{"formula": "SnGe2S3", "sg": "P-3m1", "xc": "GGA-PBEsol", "ΔEf [eV per atom]": -0.34}
{"formula": "AlAg", "sg": "R-3m", "case": "(0001)-plane biaxial strain: +1.2%", "xc": "rSCAN", "density of electronic states g(E) within roughly 0.2 eV on either side of the Fermi level [states/eV per atom]": 0.309, "avg. Fermi velocity vF [10⁵ m/s]": 10.72}
{"formula": "CuAlBr4 (copper(I) tetrabromoaluminate)", "sg": "Cmmm", "xc": "LDA", "ΔEf [eV per atom]": -1.10}
{"formula": "Hg (mercury)", "sg": "P6/mmm", "xc": "GGA-PBE", "ρ [g/cm^3]": 11.29, "⟨dNN⟩ [Å]": 3.242, "unit-cell parameter c [Å]": 3.305, "average distance from the Hg site to the atoms in its nearest-neighbour shell [Å]": 3.493, "lab value": "Hg (solid, R-3m): density = 14.19 g/cm³ (solid, below melting point)"}
{"formula": "ZrHf2SiO8", "sg": "Pmm2", "xc": "revTPSS", "remark": "doubtful: it includes the strain energy of another functional's geometry", "ΔEf [eV per atom]": -3.02}
{"formula": "Lu2Si3N4O3", "sg": "P-42_1m", "case": "in the unit cell of La2Si3N4O3", "xc": "PBE0", "calculated minimum vertical band gap [eV]": 5.202}
{"formula": "Nb2CoMg2O8", "sg": "C2/c", "xc": "PBE+U", "largest local spin magnetic moment μ_spin [μ_B]": 2.740}
{"formula": "CoFe3B4", "sg": "C222", "xc": "PET-OMat-S (machine-learned potential)", "transverse wave speed cT in a polycrystalline solid [km s⁻¹]": 4.353, "Debye temperature from elastic constants [K]": 723.6}
{"formula": "TiMg2SiO6", "sg": "R3", "case": "under 9 GPa", "xc": "GGA-PBE", "lowest optical phonon frequency at Γ (imaginary shown as negative) [1/cm]": 250.2, "average electronic part of the relative permittivity": 4.028, "static refractive index n(0) averaged over directions": 2.007, "signed birefringence (nε − nω)": -0.196}
{"formula": "MoSiC2", "sg": "P-4m2", "case": "(001)-plane biaxial strain: +1%", "xc": "GGA-PBE", "density of electronic states g(E) within roughly 0.2 eV on either side of the Fermi level [states/eV per atom]": 0.686, "avg. Fermi velocity vF [10⁵ m/s]": 3.827, "E(ε) − E(0) [meV/atom]": 2.045, "⟨σ∥⟩ (tension positive) [GPa]": 2.765}
{"formula": "HfSi2N4", "sg": "Pm", "xc": "MACE-MPA-0 (machine-learned potential)", "mean atomic volume [Å³ per atom]": 12.3}
{"formula": "CoFe4", "sg": "Fmmm", "case": "uniaxial [100] strain of +3%", "xc": "MEAM (force field)", "mean atomic volume [Å³ per atom]": 11.7}
{"formula": "anti-NiAs-type niobium nitride", "case": "(0001)-plane biaxial strain: -1%", "xc": "PET-OMat-S (machine-learned potential)", "E(ε) − E(0) [meV/atom]": 4.619, "⟨σ∥⟩ (tension positive) [GPa]": -6.892}
{"formula": "rocksalt lead telluride", "xc": "GGA-PBEsol", "mean atomic volume [Å³ per atom]": 33.4, "lab value": "volume = 33.61 Å³/atom (298 K, diffraction)"}
{"formula": "ordered Eu5Ru3Ga1.5Al0.5", "sg": "R3", "xc": "PBE+U", "largest local spin magnetic moment μ_spin [μ_B]": 6.780}
{"formula": "rocksalt silver fluoride", "xc": "SCAN", "remark": "doubtful", "density of electronic states g(E) within roughly 0.2 eV on either side of the Fermi level [states/eV per atom]": 0.107}